Simulation summary

inverse Heusler Fe2CoSi [F-43m] was studied in hybrid DFT (HSE06), where its density of states within about 0.2 eV of the Fermi level equals 0.604 states/eV per atom, its spin polarisation near the Fermi level equals -58.07 % and its largest spin moment on one atom equals 3.048 μB.
AlZnCuBa [R3m, #160] was studied in vdW-DF3-opt2, where its density of states within about 0.2 eV of the Fermi level equals 0.614 states/eV per atom and its mean Fermi velocity equals 4.521 10⁵ m/s.
Within PET-OMat-S (machine-learned potential), InPd5 [Cmmm, #65] is found to have a formation energy of -0.3 eV per atom.
RhRuSr2Ge2 [P-4m2, #115] was studied in DFT (PBEsol), where its lattice constant a equals 4.264 Å, its lattice constant c equals 7.442 Å, its density equals 6.437 g/cm³ and its mean distance to the nearest neighbour equals 2.709 Å.
Zr4CoAg [P4/mmm] was studied in DFT (PBEsol), where its transverse speed of sound in a polycrystal equals 2.448 km/s and its elastic Debye temperature equals 305.8 K.
FeMn2Ge [F-43m, #216] was studied in r2SCAN+rVV10, where its magnetic moment equals 2.0 μB per atom.
Within hybrid DFT (HSE06), YSbO3 [R3m] is found to have a calculated band gap of 4.8 eV.
WNb [P21/m] (on the lattice of TaNb) was studied in DFT (PBEsol), where its electron-phonon coupling constant λ equals 0.324 and its electrons' mean free path at 300 K equals 11.22 nm.
Ta2ZrTiSi2 [I4mm, #107] was studied in N12, where its density of states within about 0.2 eV of the Fermi level equals 0.506 states/eV per atom.
Within hybrid DFT (HSE06), hexagonal WC [P-6m2, #187] (+1.5% biaxial strain parallel to (11-20)) is found to have a calculated band gap of 0.0 eV. Experimentally, unstrained WC (P-6m2) has a band gap of 0 eV (a metal, no gap).
CuMoCo [P4/nmm, #129] (with the lattice vectors of TiMoCu) was studied in DFT (r2SCAN), where its density of states within about 0.2 eV of the Fermi level equals 0.756 states/eV per atom.
Ca2Sc6O [Fm-3m] was studied in hybrid DFT (HSE06), where its formation energy equals -0.4 eV per atom.
AlTi2C MAX phase [P63/mmc, #194] was studied in DFT (PBEsol), where its phonon-limited resistivity at 300 K equals 11 μΩ cm. When it is measured, the resistivity is 36 μΩ cm (295 K).
ordered In0.5Al0.5N [R-3m, #166] (+2.4% biaxial strain parallel to (0001)) was studied in DFT (r2SCAN), where its volume equals 11 Å³ per atom.
CoN [F-43m] (at 6 GPa) was studied in MN12-L, where its density of states within about 0.2 eV of the Fermi level equals 0.750 states/eV per atom and its mean Fermi velocity equals 4.658 10⁵ m/s.
GaInB2N4 [Amm2, #38] was studied in DFT (PBEsol), where its electron effective mass equals 0.27 electron masses.
Within DFT (PBEsol), Fr2Na3BrCl4 [Cm] (remark: doubtful) is found to have a hole mass (harmonic mean over directions) of 1.819 m_e.
Within BEEF-vdW, Ga2Au2ScCa [P-3m1, #164] (with the lattice vectors of SrScAu2Ga2) is found to have a density of states within about 0.2 eV of the Fermi level of 0.491 states/eV per atom.
Within hybrid DFT (HSE06), InGaNBi [P3m1] is found to have a lowest optical phonon at the zone centre (negative if imaginary) of 31.36 cm⁻¹.
AuNiPt4 [P4/mmm, #123] was studied in DFT (r2SCAN) (remark: doubtful), where its lowest optical phonon at the zone centre (negative if imaginary) equals 52.99 cm⁻¹.
CdLaMg2P3 [P63/mmc, #194] (with the lattice vectors of Mg2LaZnP3) was studied in DFT (PBEsol) (remark: doubtful: the smearing may have much effect on the result; without LO-TO splitting), where its highest zone-center phonon equals 370 cm⁻¹.
Within PET-OMat-S (machine-learned potential), chalcopyrite ZnGeAs2 is found to have a volume of 24 Å³ per atom. In the lab, it shows a volume of 22.40 Å³/atom (diffraction).
In2AlPSb2 [P1] was studied in PET-OMat-S (machine-learned potential), where its volume equals 31 Å³ per atom.
Within WC, MgCa2NP [P4/mmm, #123] is found to have a formation energy of -1.0 eV per atom.